First-principles data

According to r2SCAN+rVV10, Ti₄Ir₅Ni (space group #123) (remark: doubtful: it includes the strain energy of another functional's geometry) has a formation energy per atom of -0.77 eV/atom.
At the GGA-PBEsol level, TlBiS2 (space group P63/mmc) (on the lattice of TlInS2) shows an average nearest-neighbor distance of 2.819 Å and a ⟨dNN⟩ (Bi site, 6-fold coordination) of 2.760 Å.
According to GGA-PBEsol, aluminium chloride (space group #63) has a calculated band gap Eg of 2.93 eV.
At the r2SCAN+rVV10 level, SbNbS4 (space group P-6m2) shows a DOS near EF (about ±0.2 eV) of 0.700 states/eV per atom.
At the MACE-MPA-0 (machine-learned potential) level, ErNbC₂ (space group #166) shows a single-crystal elastic constant C44 of 138.3 GPa.
According to r2SCAN meta-GGA, alpha-silicon nitride has an atomic volume of 10.4 A^3/atom. In experiments on it, the volume is 10.49 Å³/atom (diffraction).
According to MACE-MPA-0 (machine-learned potential), ordered Ga₀.₅Al₀.₅P (space group #160) (remark: without LO-TO splitting) has a highest optical phonon frequency at Γ of 417 cm-1.
According to CHGNet 0.3.0 (machine-learned potential), PZO (space group #38) has a lowest optical phonon frequency at Γ (imaginary shown as negative) of -36.13 cm-1.